According to DFT-PBEsol, IrMoNi2Si4 (Pm) has a ΔH_f of -0.50 eV atom⁻¹.
At the DFT-PBEsol level, Al2RhLi (Fm-3m, No. 225) shows an average volume per atom of 13.4 A^3/atom. In experiments on it, the volume is 13.35 Å³/atom (diffraction).
According to SevenNet-l3i5 (machine-learned potential), MoHfSi (Pnma, No. 62) (+3% biaxial strain in the (001) plane) has an average volume per atom of 17.2 A^3/atom.
According to rev-vdW-DF2, CrPC (R-3m, No. 166) (at 3 GPa) has an average volume per atom of 10.5 A^3/atom.